Computed values

With PBE+SOC, we obtain for CuIn2 [P-3m1] (at 4 GPa) a density of states within about 0.2 eV of the Fermi level of 0.309 states/eV per atom and a mean Fermi velocity of 11.29 10⁵ m/s. With DFT-PBE, we obtain for trigonal Cd1 Hg1 Se1 Te1 [P3m1] (-1.5% uniaxial deformation along [0001]) an energy relative to the unstrained cell of 1.232 meV/atom and a uniaxial stress, positive in tension of -0.781 GPa. With revPBE, we obtain for a sheet of GeS (germanium monosulfide) a theoretical band gap of 1.35 eV. Calculations on TiNbN2 [P4/mmm] with DFT (r2SCAN) yield a density of states within about 0.2 eV of the Fermi level of 0.439 states/eV per atom and a mean Fermi velocity of 8.278 10⁵ m/s. Measurements on CsCl (Pm-3m) find a Poisson's ratio of 0.27 (cubic, 293 K, polycrystal average from single-crystal data), a longitudinal speed of sound of 2.809 km/s (CsCl type, 298 K, Hill average from single-crystal constants, ultrasonic pulse), a transverse speed of sound of 1.576 km/s (CsCl type, 293 K, Hill average from single-crystal constants, ultrasonic pulse) and a Debye temperature of 159 K (from elastic constants). With PBE+D3(BJ), we obtain for alpha-cesium chloride a Poisson's ratio (Hill average) of 0.257, a longitudinal speed of sound in a polycrystal of 2.765 km/s, a transverse speed of sound in a polycrystal of 1.581 km/s and an elastic Debye temperature of 159.4 K. Calculations on hexagonal C3 Nb2 Ta1 [P-6m2] (at the lattice parameters of TaNb2N3) with PET-OMat-S (machine-learned potential) yield a shear modulus (Hill average) of 120.4 GPa, a Young's modulus (Hill average) of 323.3 GPa, an elastic constant C11 of 513.6 GPa, an elastic constant C12 of 258.5 GPa, an elastic constant C13 of 211.5 GPa and an elastic constant C33 of 691.5 GPa. Experimentally, NbTe2 (C2/m) has a density of 7.6 g/cm³. Experimentally, NbTe2 (P-3m1) has a = 3.66 Å (nanostructure). With PBE+D3(BJ), we obtain for 1T-NbTe2 [P-3m1] a lattice constant a of 3.634 Å, a lattice constant c of 6.584 Å, a density of 7.675 g/cm³ and a mean distance to the nearest neighbour of 2.789 Å. With vdW-DF-C09, we obtain for orthorhombic Hf1 O6 V2 [C222] ((100) biaxial strain, ε∥ = -3%, ε⊥ = 0) a magnetic moment of 0.22 μB per atom. With DFT-PBE, we obtain for orthorhombic Ge4 Si3 Sn1 [Amm2] ((001) plane strained biaxially by -1%) (remark: without LO-TO splitting) a highest zone-center phonon of 386 cm⁻¹. Calculations on NaBiS2 [R-3m] (+1.6% biaxial strain in the (0001) plane) with PET-MAD-S 1.6 (machine-learned potential) yield a volume of 24.4 Å³ per atom. As measured, unstrained Ga1 In1 O3 (P63/mmc) has a volume of 11.42 Å³/atom (diffraction). Calculations on rhombohedral Ga1 In1 O3 [R3c] (-0.8% uniaxial deformation along [11-20]) with DFT-PBEsol yield a volume of 11.0 Å³ per atom. Measurements on unstrained MoS2 (2H, P63/mmc) find a hole mass of 0.8 m_e (in the basal plane, 20 K, ARPES). With DFT (r2SCAN), we obtain for 3R-MoS2 [R3m] (+1% biaxial strain in the (0001) plane) a hole mass (harmonic mean over directions) of 0.607 m_e.